Computed values

Compound; Symmetry; Case; Theory; Remark; Result; measured
K3NaFeCl6 (potassium sodium iron chloride); R-3m; -; DFT-r2SCAN; -; "a 12.77 Å; length of lattice vector c 6.718 Å; ρ 2.146 g cm⁻³; average distance from each atom to its closest neighbor 2.681 Å"; K3NaFeCl6 (rinneite, R-3c): density = 2.35 g/cm³ (specific gravity)
InGaPAs; Pm; ε_biax = +2.4% in the (100) plane; optB88-vdW; -; "strain energy E_s 7.422 meV per atom; avg. in-plane stress (+ = tension) 1.873 GPa"; -
GeSi3O8; P2/m; -1% biaxial strain in the (001) plane; DFT-PBE; -; "harmonic average of the effective mass of holes over crystal directions 1.323 m_0; strain energy E_s 2.848 meV per atom; avg. in-plane stress (+ = tension) -5.087 GPa"; -
CdHg2Zn3O6 (cadmium mercury zinc oxide); Cm; ε_biax = -1.5% in the (100) plane; DFT (LDA); -; "strain energy E_s 2.138 meV per atom; avg. in-plane stress (+ = tension) -1.641 GPa"; -
NaAuClI; Pmm2; -; PBE+D3(BJ); -; volume per atom 27 Å³/atom; -
TiVS2Se2; P3m1; -; DFT-PBE; doubtful: it includes the strain energy of another functional's geometry; formation enthalpy -1.0 eV per atom; -
BaPbHf2O6; Amm2; -; DFT-PBEsol; -; "lowest zone-centre optic mode frequency (negative when imaginary) -28.56 cm^-1; relative permittivity ε_r (electronic contribution, averaged over directions) 5.346; mean long-wavelength refractive index 2.312"; -
TiSiC2; P3m1; -; PET-OMat-S (machine-learned potential); -; volume per atom 12 Å³/atom; -
InGa4AlN6; Cm; -; DFT (LDA); -; conduction-band effective mass 0.18 m_0; -
CrTiCN; Cm; -; PET-OMat-S (machine-learned potential); -; bulk modulus B_0 219 GPa; -
InAlO3 (indium aluminum oxide); R3; ε_biax = +2.25% in the (0001) plane; MACE-MPA-0 (machine-learned potential); -; volume per atom 12 Å³/atom; -
cadmium tin phosphide (CdSnP2); R3m; uniaxial strain ε = +1.5% along [0001]; DFT-PBE; -; volume per atom 27 Å³/atom; -
CoNiCuAl intermetallic; P4mm; -; DFT-PBEsol; -; "ρ 7.564 g cm⁻³; average distance from each atom to its closest neighbor 2.436 Å; a 2.880 Å; length of lattice vector c 5.508 Å; mean distance d_avg of the 14 nearest atoms from the Co site 2.609 Å"; -
Ga2AlAs2Sb; P3m1; -; DFT-r2SCAN; -; formation enthalpy -0.4 eV per atom; -
defect chalcopyrite cadmium gallium selenide; -; -; DFT-PBE; -; volume per atom 27 Å³/atom; volume = 25.28 Å³/atom (diffraction)
La2Ge (lanthanum germanide); P6_3/mmc; -; DFT-PBEsol; -; "ρ 7.176 g cm⁻³; average distance from each atom to its closest neighbor 3.151 Å; a 5.293 Å; length of lattice vector c 6.683 Å; first-shell ⟨d⟩ at the La site 3.391 Å"; -
ZrTiSi4; F222; +1.6% biaxial strain in the (010) plane; MS2; -; "density of states within about 0.2 eV of the Fermi energy 0.344 states/eV per atom; strain energy E_s 9.637 meV per atom; avg. in-plane stress (+ = tension) 6.166 GPa"; -
Cu2NiSn; Cmcm; -; DFT-PBEsol; -; density of states within about 0.2 eV of the Fermi energy 0.456 states/eV per atom; -
In2AlPSb2; P3m1; -; PET-OMAD-S (machine-learned potential); -; bulk modulus B_0 50 GPa; -
Nb4VC5; R-3m; -1% biaxial strain in the (11-20) plane; DFT-PBEsol; -; "length of lattice vector c 37.48 Å; ρ 7.680 g cm⁻³; average distance from each atom to its closest neighbor 2.161 Å; minimum first-shell distance around Nb 2.186 Å; d_max from Nb to its first coordination shell 2.221 Å; strain component in the direction normal to (11-20) 0.677 %"; -
indium(I) selenide (In2Se); I4/mmm; -; DFT-PBE; -; "density of states within about 0.2 eV of the Fermi energy 0.201 states/eV per atom; average Fermi velocity 5.676 10⁵ m/s"; -
Hf2ZrTiN4 (hafnium zirconium titanium nitride); Cmmm; -; DFT-PBE; -; formation enthalpy -1.7 eV per atom; -
Ge2SSe; Pmn21; +2.4% biaxial strain in the (010) plane; rev-vdW-DF2; -; "strain energy E_s 6.638 meV per atom; avg. in-plane stress (+ = tension) 1.974 GPa"; -
SbTaS4; P3m1; -; DFT-PBEsol; -; calculated E_gap 0.0 eV; -